At the WC level, PbCaTi2O6 (I-42m) shows a calculated bandgap of 1.88 eV.
At the PBE+D3(BJ) level, InGaTe2 (P-6m2) shows a calculated bandgap of 0.20 eV.
At the GW (G0W0@PBE) level, NaCl-type rubidium bromide ((001) plane strained biaxially by +2%, remaining dimensions unchanged) shows a calculated bandgap of 6.67 eV. As measured, unstrained RbBr (Fm-3m) has a band gap of 7.2 eV.
According to LDA, perovskite cadmium titanate (Pnma) has a calculated bandgap of 2.15 eV. As measured, CdTiO3 (Pnma) has a band gap of 2.8 eV (powder, diffuse reflectance).
According to HSE06@PBE, Ga5AlN6 (P3m1) has a calculated bandgap of 3.21 eV.
According to GW (G0W0@PBE), MgZn2O3 (P-3m1) (at 12 GPa) has a calculated bandgap of 3.63 eV. Experimentally, MgZn2O3 (alloy, P63mc) has a band gap of 3.99 eV (film, optical transmission).
At the HSE03 level, Ag4SiCO6 (C2) shows a calculated bandgap of 1.92 eV.
At the GGA-PBEsol level, GeTiO4 (P-3m1) (P-3m1 ordering, 62% unlike pairs) shows a calculated bandgap of 3.09 eV.
According to r²SCAN, NiClI (R3m) (pressure: 1 GPa) has a calculated bandgap of 0.79 eV.
At the HSE06@PBE level, GeSi3O8 (P-4m2) (pressure: 6 GPa) shows a calculated bandgap of 6.86 eV.
At the r²SCAN level, Si3P4 (I-43d) shows a calculated bandgap of 0.00 eV.
At the GGA-PBEsol level, MnMo3P4 (P-6m2) (at 5 GPa) shows a calculated bandgap of 0.00 eV.